Al1 As1 B3 N3 (R3m) / MACE-MPA-0 (machine-learned potential) / V/N 9.0 A^3/atom
Mn3 Sn1 (Pm3̄m) / HSE (remark: not the ground state) / V/N 19.0 A^3/atom; vs measured: Mn3 Sn1 (P63/mmc): volume = 15.77 Å³/atom (diffraction)